| compound | symmetry | case | theory | remark | result | observed |
|---|---|---|---|---|---|---|
| Ag2Al2Se3Te | C2, monoclinic | biaxial ε_∥ = -3%, (001) plane | LDA | - | theoretical band gap 1.23 eV | - |
| Nb4Ni | Fmmm, orthorhombic | 8 GPa | r²SCAN | - | mean atomic volume 15.8 Å^3/atom | - |
| Ag2SnGeBr6 | R3, rhombohedral | -1.5% [0001] uniaxial strain | HSE | - | mean atomic volume 33.4 Å^3/atom | - |
| β-cristobalite silicon(IV) oxide | I-42d, tetragonal | - | BKS (force field) | - | mean atomic volume 16.9 Å^3/atom | SiO2 (P3121): volume 12.58 Å³/atom (diffraction) |
| MgCr2O5 | Cmcm, orthorhombic | - | HSE | - | net magnetic moment μ 0.50 μB per atom | - |
| Ge5C3 | Cm | +1% biaxial strain in the (001) plane | GGA-PBEsol | without LO-TO splitting | highest phonon wavenumber at q = 0 (without LO–TO splitting) 943 cm⁻¹ | - |
| Au3GeS4 | I-42m, tetragonal | - | rev-vdW-DF2 | - | mean atomic volume 22.3 Å^3/atom | - |
| Na2CdZrO4 | I-4, tetragonal | - | GGA-PBEsol | - | softest optical mode frequency at q = 0 (negative if unstable) 119.5 cm⁻¹; mean high-frequency relative permittivity 3.339; n_∞ (orientational average) 1.827; optical birefringence (extraordinary minus ordinary) 0.066 | - |